crystal, space group, system, functional, remark, result, experimental value
NbAu4, R-3m, -, WC, -, density of states within about 0.2 eV of the Fermi level 0.502 states/eV per atom, -
Ga3Cd2, R-3m, -, r²SCAN-L, doubtful, density of states within about 0.2 eV of the Fermi level 0.346 states/eV per atom, -
W3Cr2, P4/mmm, -, mBEEF, -, density of states within about 0.2 eV of the Fermi level 0.434 states/eV per atom, -
Ru3Mo4, I4/mmm, lattice fixed to that of W3Mo4, DFT-HSE06, -, density of states within about 0.2 eV of the Fermi level 0.774 states/eV per atom, -
ordered Mo0.5W0.5FeAs2, Pm, -, DFT (LDA), -, density of states within about 0.2 eV of the Fermi level 0.709 states/eV per atom; spin polarisation near the Fermi level -49.70 %; largest spin moment on one atom 2.033 μB, -
Ti4Fe5Ga, P4/mmm, -, MS1, -, density of states within about 0.2 eV of the Fermi level 0.264 states/eV per atom, -
SnAg2SbBi2, Cm, -, DFT-HSE06, -, density of states within about 0.2 eV of the Fermi level 0.278 states/eV per atom, -
Ru3RhNiAl5, P4mm, -, DFT-HSE06, doubtful, density of states within about 0.2 eV of the Fermi level 0.265 states/eV per atom, -
1T-PtSe2, P-3m1, +5.4% shear strain between [1-100] and [11-20], HSE06+D3(BJ), -, density of states within about 0.2 eV of the Fermi level 0.072 states/eV per atom, -
Zr2NiSbP, P63/mmc, +2.4% isotropic strain within the (0001) plane, v2-sregTM, -, density of states within about 0.2 eV of the Fermi level 0.483 states/eV per atom, -
Hf2TaSe4Te2, C2/m, -, r²SCAN+D3(BJ), -, density of states within about 0.2 eV of the Fermi level 0.339 states/eV per atom, -
RuRhNiIr, Cmm2, -, DFT-HSE06, -, density of states within about 0.2 eV of the Fermi level 0.866 states/eV per atom; mean Fermi velocity 5.738 10⁵ m/s, -
Ni2In, C2/m, -, DFT-PBEsol, -, density of states within about 0.2 eV of the Fermi level 0.817 states/eV per atom, -
Au3TaTe4, P-42m, +2% isotropic strain within the (001) plane, r²SCAN+rVV10, -, density of states within about 0.2 eV of the Fermi level 0.087 states/eV per atom, -
tetragonal TiRh, -, -, DFT (LDA), "doubtful: the average over energy may be far from the value at the Fermi level itself, and can even change the other way", density of states within about 0.2 eV of the Fermi level 1.226 states/eV per atom, -
Ta3Pd2, I4/mmm, -1.5% isotropic strain within the (100) plane, DFT-PBEsol, -, "density of states within about 0.2 eV of the Fermi level 0.689 states/eV per atom; energy relative to the unstrained cell 4.338 meV/atom; mean in-plane stress, positive in tension -2.772 GPa", -
Ti3Sn, Pm-3m, shear strain of +1.12% between the [110] and [001] directions, DFT-HSE06, -, density of states within about 0.2 eV of the Fermi level 0.839 states/eV per atom; energy relative to the unstrained cell 0.744 meV/atom; shear stress 1.178 GPa, -
tetracobalt nitride, Pm-3m, at p = 8 GPa, WC, -, density of states within about 0.2 eV of the Fermi level 1.321 states/eV per atom; spin polarisation near the Fermi level -77.78 %; largest spin moment on one atom 1.890 μB, "Co4N (Pm-3m): ordered moment 1.43 μB (film, for Co, 300 K, XMCD)"
ordered La3In0.5Ga0.5, P-6m2, at p = 1 GPa, DFT-PBEsol, -, density of states within about 0.2 eV of the Fermi level 1.202 states/eV per atom, -
Pt2Ag3, I4/mmm, -, rev-vdW-DF2+SOC, -, density of states within about 0.2 eV of the Fermi level 0.529 states/eV per atom, -
MgGa2Te4, I422, at p = 6 GPa, DFT (LDA), -, density of states within about 0.2 eV of the Fermi level 0.107 states/eV per atom, -
ordered Ti3Al0.5Ga0.5N, Amm2, lattice fixed to that of Zr6AlGaN2, DFT (LDA), -, density of states within about 0.2 eV of the Fermi level 0.814 states/eV per atom, -
Y2NiPdGa, Imm2, lattice fixed to that of Y2NiPdSi, DFT-PBEsol, "doubtful: the average over energy may be far from the value at the Fermi level itself, and can even change the other way", density of states within about 0.2 eV of the Fermi level 0.794 states/eV per atom, -
La4SnAsTe2, P2/m, on the lattice of La4GeAsTe2, mBEEF, -, density of states within about 0.2 eV of the Fermi level 0.342 states/eV per atom, -